DFT results

## Ba2Pd3Ga [Pmm2, No. 25]
r2SCAN+SOC results
formation energy per atom: -0.61 eV per atom

## La4SiSeS2 [P2/m, No. 10]
PET-OMat-S (machine-learned potential) results
formation energy per atom: -1.78 eV per atom

## Mg3Zr2TiPd6 [Immm, No. 71]
r2SCAN meta-GGA results
formation energy per atom: -0.68 eV per atom

## Ni4AuSn3 [P4/mmm, No. 123]
HSE06 hybrid DFT results
remark: doubtful: it includes the strain energy of another functional's geometry
formation energy per atom: -0.12 eV per atom

## YInO3 [P63cm, No. 185]
vdW-DF2 results
formation energy per atom: -2.90 eV per atom

## V2AlC MAX phase [P63/mmc]
r2SCAN meta-GGA results
formation energy per atom: -0.62 eV per atom
measured: formation enthalpy = -188.3 kJ/mol (298 K, from measured equilibrium temperature)

## cubic Laves phase HfV2
HSE06 hybrid DFT results
formation energy per atom: 0.11 eV per atom

## Cs2GaScO4 [P2/m, No. 10]
HSE06 hybrid DFT results
formation energy per atom: -1.99 eV per atom

## Sc2HfAu [P4/mmm, No. 123]
MACE-MPA-0 (machine-learned potential) results
formation energy per atom: -0.38 eV per atom

## ZrPtGe [F-43m, No. 216]
r2SCAN-L results
formation energy per atom: -1.00 eV per atom

## Ti2PtNiAl2 [P-6m2, No. 187]
SevenNet-l3i5 (machine-learned potential) results
formation energy per atom: -0.74 eV per atom

## Ti3ZnN2 [P63/mmc, No. 194]
r2SCAN+D3(BJ) results
formation energy per atom: -1.46 eV per atom

## Pb3SnSe2S2 [C2/m, No. 12]
r2SCAN+rVV10 results
formation energy per atom: -0.64 eV per atom

## inverse Heusler Mn2CoSi
PET-OMat-S (machine-learned potential) results
formation energy per atom: -0.41 eV per atom

## Al4GeO8 [C2/m]
r2SCAN meta-GGA results
formation energy per atom: -2.96 eV per atom

## SrMgIn2 [Fm-3m, No. 225]
DFT-LDA results
formation energy per atom: -0.35 eV per atom